First-principles data

With DFT-LDA, we obtain for SrZnO2 (strontium zinc oxide) (R-3m) (remark: without LO-TO splitting) a highest zone-center phonon of 775 cm-1. With vdW-DF3-opt2, we obtain for ordered Mg0.5Hg0.5Se0.75Te0.25 (R3m) (remark: without LO-TO splitting) a highest zone-center phonon of 300 cm-1. With vdW-DF2, we obtain for SrAg5 (P6/mmm) (remark: without LO-TO splitting) a highest zone-center phonon of 156 cm-1. Calculations on Li3NbO4 (lithium orthoniobate) (I4/mmm) (P = 1.5 GPa) with r²SCAN (remark: without LO-TO splitting) yield a highest zone-center phonon of 701 cm-1. Calculations on pyrite-type SiN2 with GGA-PBEsol (remark: without LO-TO splitting) yield a highest zone-center phonon of 1023 cm-1. Calculations on KAgC2 (P4/mmm) with optB86b-vdW (remark: without LO-TO splitting) yield a highest zone-center phonon of 1971 cm-1. Measurements on it find a highest zone-centre phonon of 1963 cm⁻¹ (Raman). Calculations on Ga2B3P5 (Imm2) with PET-OMAD-S (machine-learned potential) (remark: without LO-TO splitting) yield a highest zone-center phonon of 728 cm-1. Calculations on ordered AuBr0.5I0.5 (P-421m) (+0.5% [110] uniaxial strain) with PET-MAD-S 1.6+D3(BJ) (machine-learned potential) (remark: without LO-TO splitting) yield a highest zone-center phonon of 229 cm-1. With PET-OMAD-S (machine-learned potential), we obtain for ordered In0.75Ga0.25 (Pm-3m) (in the Mg3Ga lattice) (remark: without LO-TO splitting) a highest zone-center phonon of 168 cm-1. Calculations on SrCuInS3 (Cmcm) with GGA-PBEsol (remark: without LO-TO splitting) yield a highest zone-center phonon of 281 cm-1. Calculations on intermetallic ZrPt8 (I4/mmm) (in the WPt8 lattice) with r²SCAN (remark: without LO-TO splitting) yield a highest zone-center phonon of 220 cm-1. Calculations on MgCd3SeTe2S (Pm) with r²SCAN (remark: without LO-TO splitting) yield a highest zone-center phonon of 332 cm-1. Calculations on Cu2HgSiSTe2Se (Cm) (+2.4% shear strain between [001] and [010]) with SOGGA (remark: without LO-TO splitting) yield a highest zone-center phonon of 453 cm-1. Calculations on ordered VW0.5Mo0.5 (Fm-3m) (in the Ta2WMo lattice) with r²SCAN (remark: without LO-TO splitting) yield a highest zone-center phonon of 218 cm-1. Calculations on CdGaSbTe (R3m) with DFT-LDA (remark: without LO-TO splitting) yield a highest zone-center phonon of 211 cm-1. With r²SCAN, we obtain for BaCdOPo (P63mc) ((10-10) plane strained biaxially by +1.5%) (remark: without LO-TO splitting) a highest zone-center phonon of 486 cm-1. With GGA-PBEsol, we obtain for intermetallic Sr4PtAu (P4/mmm) (remark: without LO-TO splitting) a highest zone-center phonon of 142 cm-1. Calculations on Y4AsP2Se (P2/m) with r²SCAN (remark: without LO-TO splitting) yield a highest zone-center phonon of 307 cm-1. Calculations on intermetallic Ti2Ni (I4/mmm) ((001) plane strained biaxially by +1.2%) with PET-OMAD-S (machine-learned potential) (remark: without LO-TO splitting) yield a highest zone-center phonon of 317 cm-1. Calculations on the indium gallium phosphide InGa6P7 (Imm2) ((001) plane strained biaxially by +0.8%) with r²SCAN (remark: without LO-TO splitting) yield a highest zone-center phonon of 383 cm-1. Calculations on beta-gallium(II) sulfide (+3% [11-20] uniaxial strain) with rVV10 (remark: without LO-TO splitting) yield a highest zone-center phonon of 336 cm-1. In the lab, unstrained GaS (β, P63/mmc) shows a highest zone-centre phonon of 360.6 cm⁻¹ (single crystal, 298 K, A1g, highest Raman-active mode, Raman scattering). Calculations on MgZnS2 (I-42d) (at 4 GPa) with GGA-PBEsol (remark: without LO-TO splitting) yield a highest zone-center phonon of 384 cm-1. With HISS, we obtain for CdO (cadmium oxide) (Fm-3m) ((001) plane strained biaxially by -0.8%) (remark: without LO-TO splitting) a highest zone-center phonon of 281 cm-1. Measurements on unstrained CdO (rocksalt, Fm-3m) find a highest zone-centre phonon of 262 cm⁻¹ (infrared measurements). With Stillinger-Weber (force field), we obtain for Zn3S2Se (Imm2) (remark: without LO-TO splitting) a highest zone-center phonon of 453 cm-1. Calculations on Ba2AgCuAs2 (P-6m2) with HSE (remark: without LO-TO splitting) yield a highest zone-center phonon of 182 cm-1. Calculations on BaBO3 (P1) with GGA-PBEsol (remark: without LO-TO splitting) yield a highest zone-center phonon of 1403 cm-1. With r²SCAN, we obtain for ordered Mg0.2Cd0.4Zn0.4Se (R3m) (remark: without LO-TO splitting) a highest zone-center phonon of 315 cm-1. With GGA-PBEsol, we obtain for InAl2P2As (P3m1) (+1.5% biaxial strain in the (10-10) plane) (remark: without LO-TO splitting) a highest zone-center phonon of 405 cm-1. With GGA-PBEsol, we obtain for GeSi2 (I-4m2) (remark: without LO-TO splitting) a highest zone-center phonon of 478 cm-1. With GGA-PBEsol, we obtain for NaLiSO4 (I-4) (remark: without LO-TO splitting) a highest zone-center phonon of 1094 cm-1. Calculations on ordered Ta0.5Nb0.5Ru3 (P4/mmm) with HSE (remark: without LO-TO splitting) yield a highest zone-center phonon of 216 cm-1. With HSE12s, we obtain for intermetallic SrZn2Bi2 (P-3m1) (remark: without LO-TO splitting) a highest zone-center phonon of 146 cm-1.